## Ta2Mo3N5 [P-6m2]
HSE results
computed bandgap energy: 0.00 eV

## Li2KInCl6 [R-3]
MACE-MPA-0 (machine-learned potential) results
formation energy from the elements: -1.71 eV atom⁻¹

## LiFe2IO6 [R3]
HSE results
volume per atom: 11.5 A^3/atom

## KAuTe [F-43m]
optB88-vdW results
formation energy from the elements: -0.47 eV atom⁻¹

## Cu3Ga [Fm-3m]
r2SCAN-L results
volume per atom: 12.4 A^3/atom

## rhenium diboride [R-3m]
r²SCAN results
volume per atom: 8.9 A^3/atom
observed: ReB2 (P63/mmc): volume 9.08 Å³/atom (diffraction)

## Al2PAs [R-3m], +0.8% biaxial strain in the (0001) plane
r2SCAN-L results
average DOS within approximately ±0.2 eV of the Fermi level: 0.322 states/eV per atom
energy difference ΔE with respect to the unstrained lattice: 1.072 meV atom⁻¹
mean in-plane normal stress in the tension-positive convention: 1.370 GPa

## CGe2Pb5 [I-42m]
PET-MAD-S 1.6 (machine-learned potential) results
elastic tensor component C44: 24.59 GPa
largest normal-mode wavenumber at the simulation cell's Brillouin-zone center: 461.4 cm⁻¹
ν (Hill average): 0.316
longitudinal sound speed in the polycrystalline material: 3.040 km/s
transverse elastic wave velocity in the polycrystal: 1.576 km/s
Debye temperature from elastic wave velocities: 168.7 K